Calculated properties

formula; space group; system; theory; remark; result; expt.
PbSnH4; P4/nmm; -; rev-vdW-DF2; doubtful: it includes the strain energy of another functional's geometry; enthalpy of formation 0.40 eV per atom; -
quartz (silicon dioxide); P3121; -; BKS (force field); -; mean atomic volume 12.7 Å³ per atom; volume = 13.03 Å³/atom (diffraction)
B2 caesium bromide; -; in the CsCl lattice; DFT-PBE; -; calculated lowest direct bandgap 4.752 eV; unstrained CsBr (Pm-3m): band gap = 7.3 eV
Re2S3Se; P3m1; -; PBE+D3(BJ); -; "calculated density 8.767 g/cc; nearest-neighbor distance averaged over all atoms 2.413 Å; unit-cell parameter a 3.138 Å; c-axis lattice parameter 12.16 Å; average distance from the Re site to its 6 nearest neighbors 2.433 Å"; -